Calculations on ordered Mg0.25Zn0.75O (space group I-42m) (uniaxial ε_[100] = +1%, ε⊥ = 0) with PET-OMat-S+D3(BJ) (machine-learned potential) yield an energy relative to the unstrained cell of 0.615 meV/atom and a uniaxial stress, positive in tension of 1.600 GPa. With HSE06, we obtain for V3Te (space group Pm-3m) (remark: doubtful: it includes the strain energy of another functional's geometry) an energy of formation of -0.15 eV per atom. Calculations on RuCu2Ag (space group P3m1) with PBEsol yield a volume of 13.3 Å³ per atom. Calculations on Ca2MgPd2 (space group Immm) (+1.6% biaxial strain in the (001) plane) with r²SCAN (remark: without LO-TO splitting) yield a top optical phonon of 260 cm⁻¹. Calculations on Cu5In (space group C2/m) (+3% biaxial strain in the (001) plane) with r²SCAN yield a lattice constant a of 4.694 Å, a lattice constant b of 8.268 Å, a lattice constant c of 4.423 Å, a density of 8.868 g/cm³, a mean distance to the nearest neighbour of 2.564 Å and a shortest distance from Cu to its first shell of neighbours of 2.536 Å. With PET-OMat-S (machine-learned potential), we obtain for ordered Ca2Pd2Zn0.5Hg0.5 (space group C2/m) an energy of formation of -0.68 eV per atom. Calculations on ordered Ba0.5Ca0.5N6 (space group Pm) with HSEsol+SOC yield a mean electron mass of 1.44 electron masses. With vdW-DF-cx, we obtain for ordered Sn0.375Si0.125Ge0.5 (space group Amm2) a volume of 27.3 Å³ per atom. Calculations on KZnAs (space group P4/nmm) with r2SCAN0 yield a volume of 24.0 Å³ per atom. Experiment gives KZnAs (P63/mmc) a volume of 26.43 Å³/atom (diffraction). With LDA, we obtain for MoNi4 (space group I4/m) a density of states within about 0.2 eV of the Fermi level of 0.990 states/eV per atom. Calculations on ScRhNiLi (space group F-43m) (keeping the ScRhNiZn lattice) with r²SCAN yield a lowest optical phonon at the zone centre (negative if imaginary) of 146.9 cm⁻¹. With PBEsol, we obtain for full-Heusler Sr2AuBi a volume of 30.3 Å³ per atom. With HISS, we obtain for MgAuZn (space group Pm) a calculated band gap of 0.00 eV. Calculations on L12 Au3Cu (-4.5% uniaxial deformation along [111]) with HSE06 yield a lowest optical phonon at the zone centre (negative if imaginary) of 76.48 cm⁻¹. Calculations on BaAu2GaGe (space group I-4m2) (-2.25% (110) biaxial strain) with HSE06 (remark: without LO-TO splitting) yield a top optical phonon of 173 cm⁻¹. Calculations on ScZn2Si (space group P4/mmm) with optB86b-vdW yield a calculated band gap of 0.00 eV. Calculations on Ti5C2N3 (space group P-6m2) with r²SCAN (remark: doubtful) yield a resistivity from phonons at 300 K (in the basal plane) of 120.9 μΩ cm, a resistivity from phonons at 300 K (along c) of 106.9 μΩ cm, an electron-phonon coupling constant λ of 1.269 and an electrons' mean free path at 300 K of 1.282 nm. With optPBE-vdW, we obtain for MgZn2In2O6 (space group R3m) (-1% biaxial strain in the (11-20) plane) a calculated band gap of 1.23 eV. With r2SCAN+D3(BJ), we obtain for TeCl3 (space group Cm) a calculated band gap of 2.96 eV. With PET-OMAD-S (machine-learned potential), we obtain for ScTiZn (space group P4/nmm) a shear modulus (Hill average) of 39.61 GPa, a Young's modulus (Hill average) of 102.2 GPa, an elastic constant C11 of 113.8 GPa, an elastic constant C12 of 55.45 GPa, an elastic constant C13 of 71.77 GPa and an elastic constant C33 of 109.4 GPa. Calculations on indium orthotantalate (space group Cmmm) with r²SCAN yield an energy of formation of -2.61 eV per atom. With LDA, we obtain for SrMg2AuGa (space group I4mm) a density of states within about 0.2 eV of the Fermi level of 0.640 states/eV per atom. With PBEsol+SOC, we obtain for stannite CuMn2InSe4 a largest spin moment on one atom of 4.142 μB and a largest orbital moment on one atom, in size of 0.013 μB. With WC, we obtain for Ca3TaO4 (space group P2/c) a density of states within about 0.4 eV of the Fermi level of 0.156 states/eV per atom. Calculations on Ba2SrZn2 (space group P-3m1) with PBEsol (remark: without LO-TO splitting) yield a top optical phonon of 119 cm⁻¹. With CHGNet 0.3.0+D3(BJ) (machine-learned potential), we obtain for CdGa4P4Se (space group R3m) (applied [1-100]–[11-20] shear of +5.4%) an energy relative to the unstrained cell of 2.363 meV/atom and a shear stress of 0.587 GPa. Calculations on beta-nickel monoaluminide with PET-MAD-S 1.6 (machine-learned potential) yield a volume of 11.7 Å³ per atom. When NiAl (Pm-3m) is measured, the volume is 11.96 Å³/atom (diffraction). With r2SCAN+D4, we obtain for MgCd3S3Se (space group P3m1) (+1.2% biaxial strain in the (0001) plane) a calculated band gap of 1.58 eV. Calculations on In3SbS3 (space group Cm) with PBEsol yield a density of states within about 0.2 eV of the Fermi level of 0.042 states/eV per atom. With PBEsol, we obtain for PdAuIn2 (space group P4/mmm) (at 15 GPa) a density of states within about 0.2 eV of the Fermi level of 0.232 states/eV per atom and a mean Fermi velocity of 11.69 10⁵ m/s. With LDA, we obtain for NaCl-type zinc monoselenide a volume of 17.8 Å³ per atom. In experiments on ZnSe (F-43m), the volume is 22.55 Å³/atom (diffraction). With r²SCAN, we obtain for Mn3HgTe4 (space group P1) a net moment of 0.00 μB per atom.